{"formula": "FePt3", "sg": "P4/mmm", "xc": "DFT-r2SCAN", "N(E) within ~0.4 eV of EF [states/eV per atom]": 0.712, "largest local spin magnetic moment μ_spin [μB]": 3.536, "experiment": "FePt3 (phase not stated): ordered moment 3.3 μB (for Fe)"}
{"formula": "PtS2Se4Sn2", "sg": "P3m1", "case": "neutral Se vacancy defect (site 3 of 4), 63-atom cell, from the pure elements", "xc": "optB88-vdW", "remark": "doubtful: it includes the strain energy of another functional's geometry", "energy of formation [eV]": 2.0}
{"formula": "Bi6SSb4Se", "sg": "C2/m", "xc": "DFT-HSE06", "remark": "doubtful: the cell and its end members may not have kept one structure", "mixing enthalpy with respect to Immm Bi3Sb2Se and Immm Bi3Sb2S [meV per atom]": 0.660}
{"formula": "Cd6S2SeTe3", "sg": "P3m1", "case": "neutral Se-on-Te antisite defect (site 1 of 3), 36-atom cell, from the pure elements", "xc": "DFT-r2SCAN", "energy of formation [eV]": -0.5}
{"formula": "Ag4Al2La", "sg": "I4/mmm", "xc": "MS-B86bl", "calculated band gap [eV]": 0.0}
{"formula": "As4Ga5InP2", "sg": "Pmm2", "case": "substitutional Sn impurity at the Ga site (site 1 of 5), 1 in 10", "xc": "DFT-PBEsol", "remark": "doubtful", "substitution energy [eV]": 1.4}
{"formula": "La2Ir2Pt2P3", "sg": "I-4m2", "case": "neutral La vacancy, 36-atom cell, from the pure elements", "xc": "DFT-HSE06", "remark": "doubtful: it includes the strain energy of another functional's geometry", "energy of formation [eV]": 4.8}
{"formula": "Ga2Se3", "sg": "C2/m", "xc": "rVV10", "calculated band gap [eV]": 0.7, "experiment": "Ga2Se3 (phase not stated): band gap 2.0 eV"}
{"formula": "HfRhScZn", "sg": "P4mm", "xc": "DFT-PBEsol", "remark": "without LO-TO splitting", "highest optical phonon frequency at Γ [cm-1]": 237}
{"formula": "CoGa2Ti6", "sg": "P-62m", "xc": "DFT-PBEsol", "K0 [GPa]": 135}
{"formula": "CuRhZn6", "sg": "Pmm2", "case": "neutral Cu vacancy defect, 32-atom cell", "xc": "DFT-HSE06", "N(E) within ~0.4 eV of EF [states/eV per atom]": 0.252}
{"formula": "AuBi8Ni3(0001) slab", "sg": "R-3", "case": "7.5 Å film", "xc": "DFT-HSE06", "remark": "doubtful: it includes the strain energy of another functional's geometry", "specific surface energy [J/m2]": 0.7}
{"formula": "Cs3GaF6", "sg": "R-3", "case": "(11-20) surface, 10.1 Å film", "xc": "DFT-r2SCAN", "remark": "doubtful: the cells may differ in a second way, such as a distortion that only some of them made, so their differences needn't come from the stated change", "specific surface energy [J/m2]": 0.3}
{"formula": "Co5Pt4(100) slab", "sg": "I4/mmm", "case": "7.8 Å film", "xc": "MACE-MPA-0 (machine-learned potential)", "specific surface energy [J/m2]": 2.3}
{"formula": "La4PtS2Se", "sg": "P2/m", "case": "substitutional I impurity at the Se site, 1 in 4", "xc": "DFT (LDA)", "N(E) within ~0.4 eV of EF [states/eV per atom]": 0.685}
{"formula": "NiAs-type PdTe", "xc": "PET-MAD-S 1.6 (machine-learned potential)", "atomic volume [A^3/atom]": 22, "experiment": "volume 21.17 Å³/atom (diffraction)"}
{"formula": "GdPtSi", "case": "(110)-oriented slab, about 7 Å thick, with Ni for the outermost Pt", "xc": "DFT-HSE06", "vacuum work function [eV]": 3.7}
{"formula": "cubic perovskite BaO3Sn", "case": "substitutional Se impurity at the Sn site, 1 in 8", "xc": "DFT-PBEsol", "substitution energy [eV]": 3.4}
{"formula": "Ag5Al4", "sg": "I4/mmm", "case": "neutral Al vacancy, 27-atom cell, Al-rich", "xc": "SG4", "remark": "doubtful: it includes the strain energy of another functional's geometry", "energy of formation [eV]": 0.5}
{"formula": "Ca2TiPt3Si4", "sg": "C222", "case": "Cu substituting for Pt (4-fold site), 1 in 9", "xc": "DFT-PBEsol", "substitution energy [eV]": 1.7}
{"formula": "Ta6TiW", "sg": "Pm-3", "case": "substitutional Mn impurity at the Ti site, 1 in 4", "xc": "DFT-r2SCAN", "N(E) within ~0.4 eV of EF [states/eV per atom]": 0.893, "spin polarization near the Fermi level [%]": 4.13, "total magnetization of the cell [μB]": 3.587, "largest local spin magnetic moment μ_spin [μB]": 3.492}
{"formula": "PtSi4Ti3", "sg": "Pm", "case": "neutral Si vacancy defect (site 3 of 4), 32-atom cell, from the pure elements", "xc": "DFT-r2SCAN", "energy of formation [eV]": 0.8}
{"formula": "AgY5(110) slab", "sg": "P4/mmm", "case": "5.0 Å film", "xc": "HSEsol", "vacuum work function [eV]": 2.8}
{"formula": "Br2Cl2Mn", "sg": "P-1", "xc": "DFT (LDA)", "largest local spin magnetic moment μ_spin [μB]": 2.700}